Computed values

Task: estimate the HSE06+D3 result for KBaB5O9 (P21/c).
Answer: volume 12 Å^3/atom
In experiments on KBaB5O9 (P21/c), the volume is 12.29 Å³/atom (296 K, diffraction).

Q: What does r²SCANh give for NaInO2 (R-3m) (on the r2SCAN structure)?
A: The calculated smallest direct gap is 3.55 eV.
Experiment gives it a band gap of 3.85 eV (powder, diffuse reflectance).

Task: estimate the r²SCAN+rVV10 result for Dy3Ga5O12 (Ia-3d).
Answer: ε(0) 12
When it is measured, the static permittivity is 12.15 (ceramic, at 14.6 GHz).

Q: What does PET-OMATPES (a learned potential that was trained on r²SCAN), at its own relaxed structure and not DFT's give for dolomite CaMg(CO3)2 (R-3)?
A: The volume is 11 Å^3/atom.
Experimentally, it has a volume of 10.72 Å³/atom (diffraction).

Q: What does MS2 give for TiOCl (Pmmn)?
A: The spin magnetic moment of Ti is 0.66 Bohr magnetons.

Q: What does r²SCAN0 give for alpha-Zn3P2 (P42/nmc)?
A: The formation energy from the elements is -0.3 eV/atom.
When it is measured, the formation enthalpy is -159.1 kJ/mol (298 K).

Task: estimate the vdW-DF2 result for MnSiO3 (P21/c).
Answer: polycrystalline shear modulus G 36.8 GPa, polycrystalline Young's modulus E 93.5 GPa, isotropic Poisson's ratio 0.271, elastic stiffness constant C11 93.6 GPa, elastic stiffness constant C12 34.1 GPa and elastic stiffness constant C13 53.0 GPa

Task: estimate the LAK result for Rb4Ge(P2Se6)2 (Pca21).
Answer: unit-cell edge length a 14.479 Å, cell length b 7.474 Å and lattice parameter c 24.684 Å
As measured, it has a = 14.188, b = 7.357, c = 24.291 Å (293 K, diffraction, on the paper's own axes).

Task: estimate the PBEsol result for CaCuP2O7 (P21/c).
Answer: calculated smallest direct gap 0.86 eV

Q: What does HSEsol give for scheelite-type NaIO4 (remark: of the electrons alone, at long wavelengths)?
A: The refractive index (RI) is 1.69 and the birefringence magnitude is 0.0427.
In experiments on it, the refractive index is 1.743 (powder, at 589 nm, along c, grain immersion in white light).

Task: estimate the optB86b-vdW result for bixbyite-type Tl2O3.
Answer: formation energy from the elements -0.8 eV/atom
In the lab, it shows a formation enthalpy of -390 kJ/mol, or -0.809 eV/atom (298 K, Kubaschewski thermochemical tables).

Task: estimate the AM05 result for Ru2MnGe (Fm-3m) (remark: in its own antiferromagnetic order).
Answer: magnetization M 0.0 Bohr magnetons per atom